First-principles data

* Rb2CrO4 (rubidium chromate) (Pnma, No. 62), (001) surface plane, spin-paired calculation: r2SCAN+U surface energy γ 0.24 J/m^2
* SrSnTe2 (Pm, No. 6): DFT-r2SCAN density ρ 5.27 g/cm³, E_compound − E_competing phases 16 meV/atom, cohesion energy 3.54 eV/atom
* ScGaO3 (P6_3/mmc, No. 194), (20-21) surface plane: DFT-r2SCAN surface energy γ 1.43 J/m^2
* Sr4Cd2As2Se3 (P6_3/mmc, No. 194), neutral vacancy on the Se sublattice (V_Se), selenium chemical potential at its upper limit: r2SCAN+rVV10 defect formation enthalpy ΔH_f 5.18 eV
* NiPt6Al2 (Fmmm, No. 69), (010) surface plane: DFT-r2SCAN H2O adsorption energy ΔE_ads in the molecular state from r2SCAN -0.35 eV
* MgNi4O8 (R-3m, No. 166): r2SCAN+U+rVV10 largest local moment 1.70 μB, magnetization 0.00 T, energy of the lowest non-ferromagnetic order relative to the ferromagnetic state -5 meV per magnetic atom
* Al3RhO6 (R3, No. 146), ion: O, by: vacancy, charge: 0, directions: 1: r2SCAN (on a learned potential's structures, which DFT didn't relax again where its forces were small, with any size correction from that potential's own relaxations) O vacancy diffusion barrier along the most favorable pathway (charge state q = 0) 2.54 eV
* SrCaLaCu2ZnSi3 (C2/m, No. 12), (10-1) surface plane: DFT-r2SCAN workfunction 3.54 eV
* Na3AlO2(O2) (Imma, No. 74): DFT-r2SCAN density ρ 2.27 g/cm³, E_compound − E_competing phases 235 meV/atom, cohesion energy 4.05 eV/atom
* C14 CeOs2: DFT-r2SCAN magnetic moment per atom 0.00 Bohr magnetons per atom
* LiFe2Ir4Ga (I4_1/amd, No. 141), (102) surface plane: DFT-r2SCAN surface energy γ 2.35 J/m^2
* HfW7 (Im-3m, No. 229), (310) surface plane: DFT-r2SCAN surface energy γ 3.68 J/m^2
* YNiO3 (yttrium nickelate) (R-3, No. 148): r2SCAN+U magnetic moment per atom 0.20 Bohr magnetons per atom
* Ni6Fe2O9 (R-3, No. 148), (2-1-16) surface plane: DFT-r2SCAN surface energy γ 1.05 J/m^2
* Cs2Bi6O3S6Cl2 (C2/m, No. 12): r2SCAN+rVV10 magnetic moment per atom 0.00 Bohr magnetons per atom
* AlSi3C3NF (P-3m1, No. 164), (0001) surface plane: r2SCAN+rVV10 semilocal EA 8.44 eV, ionization potential (semilocal DFT) 9.62 eV
* Hf11Sn2N10 (P-6m2): r2SCAN, for its lowest face E_surf 0.33 J/m^2, WF 4.94 eV
* claudetite II (arsenic(III) oxide) (P2_1/c, No. 14), spin-paired calculation: DFT-r2SCAN atomic volume 16.3 Å³ per atom [expt.: As2O3 (P21/c): volume = 16.56 Å³/atom (diffraction)]
* CaScHf3N5 (C2/m, No. 12), (401) surface plane: DFT-r2SCAN surface energy γ 1.58 J/m^2
* ScTi8N11 (C2/m, No. 12): DFT-r2SCAN density ρ 4.59 g/cm³, E_compound − E_competing phases 46 meV/atom, cohesion energy 6.47 eV/atom, DOS at E_F 0.23 per eV per atom
* NaAuIn2S4 (I-42m, No. 121): DFT-PBEsol atomic volume 24.8 Å³ per atom
* alpha-LiFeO2-type lithium indium oxide: DFT-r2SCAN computed energy band gap 2.55 eV [expt.: optical gap = 4.0 eV (from a Tauc plot, at an unstated temperature, by diffuse reflectance, on a powder)]
* NiPd2B (Pnma): DFT-r2SCAN computed energy band gap 0.00 eV
* TiV4O12 (R-3, No. 148): DFT-r2SCAN magnetic moment per atom 0.00 Bohr magnetons per atom
* SrLaZnTaO6 (Pc): DFT-HSE06 computed minimum direct band gap 5.67 eV, density ρ 7.35 g/cm³, E_compound − E_competing phases 10 meV/atom
* Mo3NiB3 (Cmcm, No. 63), (130) surface plane, spin-paired calculation: DFT-r2SCAN workfunction 4.85 eV
* Ca2Hg3CdO6 (P-3m1, No. 164): DFT-r2SCAN degree of elongation of the equilibrium particle shape 2.15, flatness of the Wulff polyhedron 1, area-averaged γ of the equilibrium crystal shape (ECS) 0.45 J/m^2, E_form (5 nm NP) -1.485 eV/atom, sphericity Ψ of the equilibrium particle shape 0.73
* Ag3HgRu4O12 (R3, No. 146): DFT-r2SCAN (remark: the magnetic order is undecided) magnetic moment per atom 0.01 Bohr magnetons per atom
* Ba3Sc2H6O3 (R-3c, No. 167): DFT-r2SCAN rigidity modulus 33 GPa, E-modulus 82 GPa
* Nb11Pd (P4/mmm, No. 123): DFT-r2SCAN atomic volume 17.7 Å³ per atom
* AgIn7V7O28(ClO4) (P1): r2SCANh magnetic moment per atom 0.00 Bohr magnetons per atom
* BaMg2Bi2 (P-3m1): DFT-r2SCAN density ρ 5.85 g/cm³, E_compound − E_competing phases -101 meV/atom, cohesion energy 2.80 eV/atom [expt.: density = 5.95 g/cm³ (Al2CaSi2 type, X-ray density)]